DFT results

compound	symmetry	case	measured	theory	remark	result
V3Re(211) surface	#225	-	-	r²SCAN	-	surface energy σ 3.24 J/m^2
Zr3Al3C(311) surface	#227	-	-	r²SCAN	-	surface energy σ 1.87 J/m^2
tungsten(IV) chloride(001) surface	#12	-	-	r2SCAN+rVV10	-	ionization energy 5.90 eV
Ta5Nb3	P4/mmm	-	-	r²SCAN	-	density 13.61 g/cm3; energy relative to the most stable decomposition products 9 meV atom⁻¹; cohesion energy 7.38 eV per atom; density of states at the Fermi level 1.31 per eV per atom
ZnMn2Te4	#227	-	-	r²SCAN	-	density 5.94 g/cm3; energy relative to the most stable decomposition products 45 meV atom⁻¹; cohesion energy 2.89 eV per atom; density of states at the Fermi level 0.38 per eV per atom
TiGeSb	P4/nmm	-	-	r2SCAN+rVV10	-	minimum Grüneisen parameter of zone-center modes above 50 cm⁻¹ 1.48; mode Grüneisen parameter of the highest-frequency zone-center phonon 1.85; dω/dP of the highest Raman-active mode 4.44 cm⁻¹ per GPa; frequency shift per unit pressure of the highest Gamma-point phonon 4.44 cm⁻¹ per GPa; highest zone-centre vibrational wavenumber excluding the longitudinal-optical (LO) shift 266 1/cm; bulk modulus B under hydrostatic conditions 111 GPa
terbium chromate(V)	#141	-	TbCrO4 (I41/a): ordered moment 8.97 μB (for Tb, at 2 K, by neutron diffraction, on a powder)	r2SCAN+U	4f moments left out	largest local moment 0.80 Bohr magnetons; Js 0.15 T; ferromagnetic stabilization energy relative to the lowest competing magnetic order 5 meV per magnetic atom
TiVO3	#148	-	-	r²SCAN	-	calculated Eg^dir 0.78 eV
BiZrO4	#2	-	-	strained cells' levels (r2SCAN, without spin-orbit coupling)	-	conduction-band deformation potential 2.2 eV
SrZnPF	#129	-	-	r²SCAN	-	r2SCAN Boltzmann-transport lattice thermal conductivity κl along the best-conducting direction at room temperature 6.75 W/(m·K); lattice thermal conductivity enhancement on isotopic purification at room temperature (r2SCAN) 1.33 %
NbAsO5	C2/c	(010) surface	-	r2SCAN+rVV10	-	ionization energy 7.31 eV
hcp Sc	P63/mmc	-	-	Meep, on r2SCAN	-	wire-grid polarizer extinction ratio at 365 nm 18.1 dB; transmittance of the wire-grid polariser at a wavelength of 365 nm 62 %
NaAlSe2	I4/mcm	-	-	TASK	-	calculated direct–fundamental bandgap difference (TASK) 0.27 eV
Ca5Ag3	#140	-	-	r²SCAN	-	net spin moment 0.00 μB per atom
K4ZnP2	R-3m	-	-	HSE06+D3	-	calculated Eg^dir 1.88 eV; density 2.10 g/cm3; energy relative to the most stable decomposition products 5 meV atom⁻¹
Ag2Al2TeSe3	#5	-	-	r2SCAN+rVV10	-	net spin moment 0.00 μB per atom